With MACE-MPA-0 (machine-learned potential), we obtain for Cu3Ag3O2 in P1 a B0 of 102 GPa.

Calculations on NaCaP in P4/nmm with PET-MAD-S 1.6 (machine-learned potential) yield a B0 of 42 GPa.

Calculations on SrAl2Te4 in I422 with PET-OMAD-S (machine-learned potential) yield a B0 of 26 GPa.

Calculations on PdPt7Si4 in I-42m with MACE-MPA-0 (machine-learned potential) yield a B0 of 185 GPa.

Calculations on Ru3Sb2 in P-3m1 with DFT-HSE06 yield a B0 of 194 GPa.

Calculations on BaRh2GeP in I4mm with PET-OMAD-S (machine-learned potential) yield a B0 of 77 GPa.

Calculations on CuSiP2 in I-42d with PET-MAD-S 1.6 (machine-learned potential) yield a B0 of 93 GPa.

Calculations on TiSiC2 in P-4m2 with DFT-PBEsol yield a B0 of 190 GPa.

Calculations on γ-copper(I) iodide in F-43m (0.5 GPa) with DFT (LDA) yield a B0 of 59 GPa. When CuI (F-43m) is measured, the bulk modulus is 36.6 GPa (powder, high-pressure neutron diffraction).

With SevenNet-l3i5 (machine-learned potential), we obtain for Rb5NaSOTe in P4mm a B0 of 14 GPa.

With DFT-r2SCAN, we obtain for ordered AuCd0.5Zn1.5Al0.5Ga0.5S4 in P1 a B0 of 58 GPa.

Calculations on Mo2Al in I4/mmm with PET-MAD-S 1.6 (machine-learned potential) yield a B0 of 174 GPa.

With PET-OMat-S (machine-learned potential), we obtain for Y2Sc2AlN5 in R-3m a B0 of 177 GPa.

With DFT-PBEsol, we obtain for NiPdIn4 in P4/mmm a B0 of 92 GPa.

With DFT-PBEsol, we obtain for HfMo2VC4 in I4/mmm a B0 of 318 GPa.

Calculations on SrAl2P2 in R-3m with PBEsol+D3(BJ) yield a B0 of 70 GPa.

With SevenNet-l3i5 (machine-learned potential), we obtain for barium orthostannate in Pbam a B0 of 93 GPa.

Calculations on V5MoN6 in P-62m with DFT-PBEsol yield a B0 of 366 GPa.

Calculations on CsKYInCl6 in R3 with PET-MAD-S 1.6 (machine-learned potential) yield a B0 of 16 GPa.

Calculations on Ca2RuGa3 in R-3m with PET-OMat-S (machine-learned potential) yield a B0 of 71 GPa.

With DFT-PBEsol, we obtain for NaHgSbS4 in I-4 a B0 of 16 GPa.

Calculations on La3Tl3S3Te2Se in Cm with DFT-PBEsol yield a B0 of 35 GPa.

With DFT-PBEsol, we obtain for Ti5Cu in Cmmm a B0 of 122 GPa.

Calculations on Ta3W5 in Im-3m with PET-MAD-S 1.6 (machine-learned potential) yield a B0 of 197 GPa.